DFT results

PET-OMat-S (machine-learned potential) predicts that trigonal AgCuCo2 (space group P3m1) has a lowest zone-center optical phonon frequency (negative if imaginary) of 60.79 cm⁻¹.
PET-OMAD-S (machine-learned potential) gives orthorhombic MoTa2CN2 (space group Amm2) a V/N of 11.2 A^3/atom.
EAM (force field) gives gamma-CuTi-type AgZr (-1.5% biaxial strain in the (100) plane, other dimensions held) a lowest zone-center optical phonon frequency (negative if imaginary) of 121.8 cm⁻¹.
GGA-PBE predicts that HfPtSe4 (space group P-3m1) (on the lattice of TiPtSe4) has a mean density of states in a window of roughly ±0.4 eV centred on EF of 0.170 states/eV per atom.
GGA-PBEsol gives rhombohedral FeMgO3 (space group R-3) (+2% biaxial strain in the (0001) plane) a spin polarisation in the vicinity of the Fermi level of -100 % and a maximum spin magnetic moment on a single atom of 1.719 Bohr magnetons.
r²SCAN predicts that orthorhombic Ta2TiSi6 (space group C222) has a V/N of 14.3 A^3/atom.
HSE predicts that trigonal Mo2W2Se7Te (space group P3m1) has a calculated bandgap of 1.10 eV.
GGA-PBEsol gives Y2GaInN4 (space group R3m) a V/N of 12.6 A^3/atom.
rev-vdW-DF2 predicts that trigonal ReSnS2Se2 (space group P3m1) has a formation enthalpy of -0.14 eV/atom.
GGA-PBE gives L12 MnPt3 (space group Pm-3m) (no spin) a V/N of 14.5 A^3/atom. Measurements on MnPt3 (Pm-3m) find a volume of 14.80 Å³/atom (diffraction).
GGA-PBEsol gives SrMgSe2 (space group R-3m) (-0.75% biaxial strain in the (0001) plane) a lowest zone-center optical phonon frequency (negative if imaginary) of 117.0 cm⁻¹.
GFN1-xTB (tight binding) predicts that tetragonal B3InP4 (space group P-4m2) has a lowest zone-center optical phonon frequency (negative if imaginary) of -82.67 cm⁻¹.
HSE gives rhombohedral Pb4S3Se (space group R-3m) a calculated smallest valence-to-conduction band gap at the same k-point of 0.743 eV.
GGA-PBE gives Zr2GeSiO8 (space group I-4) a calculated bandgap of 4.01 eV.
GGA-PBE predicts that tetragonal Mn2Sr2O5 (space group P4/mmm) (spins ferromagnetic) has a magnetic moment of 0.80 μB/atom.
GGA-PBE predicts that rhombohedral ZnMgSe2 (space group R-3m) (-2% uniaxial strain along [0001]) has a lowest zone-center optical phonon frequency (negative if imaginary) of 41.29 cm⁻¹.